Computed values

rVV10 predicts that orthorhombic rhodium germanide has a lattice constant a of 5.743 Å, a cell length b of 3.432 Å and a unit-cell parameter c of 6.500 Å. As measured, it has a = 5.704, b = 3.215, c = 6.504 Å (orthorhombic MnP-type, Pnma setting, single crystal X-ray diffraction, on the paper's own axes).
revPBE gives the iridium germanide IrGe [Pnma, No. 62] an atomic volume of 16 Å³ per atom. Experimentally, it has a volume of 15.37 Å³/atom (diffraction).
BEEF-vdW gives YNiSb [F-43m] an atomic volume of 22 Å³ per atom. As measured, it has a volume of 20.96 Å³/atom (diffraction).
HSE gives rhombohedral perovskite praseodymium aluminate a bulk modulus K of 204 GPa.
PBE0 gives Eu3Fe5O12 garnet an atomic volume of 12 Å³ per atom. Measurements on Eu3Fe5O12 (Ia-3d) find a volume of 12.20 Å³/atom (diffraction).
r2SCAN+rVV10 predicts that spinel-type potassium tetracyanozincate has a bulk modulus K of 21 GPa.
LDA predicts that brown phase BaNd2CuO5 has a lattice constant a of 6.607 Å and a unit-cell parameter c of 5.723 Å. Experiment gives it a = 6.695, c = 5.819 Å (diffraction).
revTPSS predicts that Ni3Si [Pm-3m] has an isotropic modulus of rigidity of 124 GPa, an orientation-averaged Young's modulus of 320 GPa, an orientation-averaged Poisson's ratio of 0.289, a C11 of 365 GPa, a C12 of 196 GPa and a C13 of 196 GPa. Experimentally, Ni3Si (Pm-3m) has a Young's modulus of 139.3 GPa.
r²SCAN predicts that the potassium silver vanadium oxide KAg11V4O16 [Pbca, No. 61] has a lattice constant a of 10.421 Å, a cell length b of 16.594 Å and a unit-cell parameter c of 10.612 Å.
LDA predicts that cobalt triphosphide skutterudite has a bulk modulus K of 175 GPa. Measurements on CoP3 (Im-3) find a bulk modulus of 152 GPa (skutterudite).
RPBE predicts that beta-gallium(II) sulfide [P6_3/mmc, No. 194] (remark: it relaxed far from the starting structure; from a calculation that gave no moduli) has a C11 of 79.7 GPa, a C12 of 17.5 GPa, a C13 of 0.5 GPa, a C33 of 1.8 GPa, a C44 of 0.2 GPa and a C66 of 31.1 GPa. When GaS (P63/mmc) is measured, the C11 is 157 GPa (β, single crystal, Brillouin scattering), the C12 is 35.7 GPa (single crystal), the C13 is 15 GPa (β, single crystal, Brillouin scattering), the C33 is 36 GPa, the C44 is 9.8 GPa (Brillouin scattering by Polian et al.) and the C66 is 44.3 GPa (Brillouin scattering by Polian et al.).
GGA-PBEsol gives alpha-manganese(II,III) oxide a formation energy of -1.6 eV per atom. When Mn3O4 (I41/amd) is measured, the formation enthalpy is -1387 kJ/mol (298 K).
GGA-PBE gives rock-salt LaP [Fm-3m] an atomic volume of 28 Å³ per atom. Experimentally, it has a volume of 27.34 Å³/atom (diffraction).
revPBE predicts that orthorhombic dicobalt silicide has a μ_spin(Co) of 0.56 μ_B.
r2SCANh predicts that thallium(I) telluride (Tl2Te) [C2/c, No. 15] has an atomic volume of 35 Å³ per atom. When Tl2Te (C2/c) is measured, the volume is 32.68 Å³/atom (293 K, diffraction).
r2SCAN+D3 gives trigonal selenium [P3_221, No. 154] a lattice constant a of 4.325 Å and a unit-cell parameter c of 5.021 Å. As measured, it has a = 4.364, c = 4.959 Å (grey, hexagonal (A8), 293 K).
PBE+D3 predicts that alpha-quartz-type gallium arsenate [P3_121, No. 152] has a bulk modulus K of 37 GPa.
B3LYP gives NaSc(SeO3)2 [Pnma] a calculated min. direct gap of 5.82 eV. Measurements on it find an optical gap of 5.5 eV (298 K, UV-vis diffuse reflectance).
LC-ωPBE gives alpha-dibismuth trimolybdenum dodecaoxide (structure from r2SCAN relaxation) a calculated band gap of 8.7 eV. Measurements on Bi2Mo3O12 (P21/c) find a band gap of 2.88 eV.
vdW-DF3-opt2 gives rutile SnO2 [P42/mnm] (remark: without LO-TO splitting) a top zone-centre optical mode of 727 cm⁻¹. Measurements on it find a highest zone-centre phonon of 776 cm⁻¹ (rutile, B2g Raman).
r2SCANh predicts that CsSbS2 [P2_1/c, No. 14] has an atomic volume of 34 Å³ per atom. Experiment gives it a volume of 32.64 Å³/atom (diffraction).
r2SCAN0 predicts that tetragonal barium tungstate (remark: the highest polar mode's) has a TO phonon wavenumber at the Brillouin zone centre of 836 cm⁻¹.
r²SCAN predicts that delafossite palladium cobaltate has a bulk modulus K of 227 GPa. As measured, it has a bulk modulus of 224 GPa (3-layer polytype, powder, high-pressure XRD to 10 GPa).
PBE+D3 gives NaCl-type lanthanum monotelluride an isotropic modulus of rigidity of 23.0 GPa, an orientation-averaged Young's modulus of 61.4 GPa, an orientation-averaged Poisson's ratio of 0.332, a C11 of 162 GPa, a C12 of 10.6 GPa and a C13 of 10.6 GPa.